First-principles data

LDA run on Heusler Co₂MnGe, ε_biax = +1% in the (111) plane finished: electronic density of states near the Fermi level (within about 0.2 eV) = 0.330 states/eV per atom, average band velocity magnitude at EF = 4.967 10⁵ m/s, spin polarization ratio near the Fermi energy = 90.59 %, largest atomic spin magnetic moment = 3.253 μB [experiment: unstrained Co2MnGe (Fm-3m): ordered moment = 3.25 μB (for Mn, XMCD)]
HSE06 run on Al₅Co₄Zr (P4/mmm) (remark: doubtful: it includes the strain energy of another functional's geometry) finished: heat of formation = -0.45 eV atom⁻¹
vdW-DF-cx run on Ti₄C₂PSe (P-6m2) (remark: doubtful: it includes the strain energy of another functional's geometry) finished: heat of formation = -1.14 eV atom⁻¹
HSE06 run on Pd₂Pt₂La₄As₃P (Cm), Imm2 ordering finished: theoretical E_gap = 0.00 eV
PET-OMAD-S (machine-learned potential) run on Ag4Ge (P4/nbm) finished: arithmetic mean of the Voigt and Reuss shear moduli = 15.22 GPa, Hill Young's modulus EH = 43.39 GPa, C11 = 107.3 GPa, C12 = 90.32 GPa, C13 = 92.82 GPa, C33 = 106.8 GPa
rev-vdW-DF2 run on AuAgCl₄ (C2/m) (remark: without LO-TO splitting) finished: ω_max(Γ) = 326 cm^-1
r²SCAN+D3(BJ) run on C₁₀H₂₄As₂O₄ (C2/m) (remark: doubtful) finished: average electron effective mass = 1.61 m₀
SOGGA run on GeSiC (Ima2), under an applied pressure of 6 GPa finished: cell volume per atom = 12.5 A^3/atom
PET-OMAD-S (machine-learned potential) run on Ge3Sn2S3Te2 (Cm) finished: incompressibility = 38 GPa
WC run on InB₂ (P6/mmm) finished: electronic density of states near the Fermi level (within about 0.2 eV) = 0.275 states/eV per atom, average band velocity magnitude at EF = 12.47 10⁵ m/s
MACE-MPA-0 (machine-learned potential) run on GaTi₅ (Cmmm) (remark: without LO-TO splitting) finished: ω_max(Γ) = 198 cm^-1
PBEsol run on MgCa₂O₃ (P-3m1) finished: average electron effective mass = 0.66 m₀
HSE06 run on KHCl2 (R-3m) finished: incompressibility = 11 GPa
MACE-MPA-0 (machine-learned potential) run on In₅PdY₃ (P-62m) finished: arithmetic mean of the Voigt and Reuss shear moduli = 31.91 GPa, Hill Young's modulus EH = 81.42 GPa, C11 = 96.33 GPa, C12 = 38.42 GPa, C13 = 48.15 GPa, C33 = 82.75 GPa
PET-OMat-S (machine-learned potential) run on Rb3Cs3Cd6AsP5 (P31m) finished: heat of formation = -0.34 eV atom⁻¹
DD-RSH-CAM run on ScAgSe₂ (P3m1) finished: theoretical Eg (direct) = 2.750 eV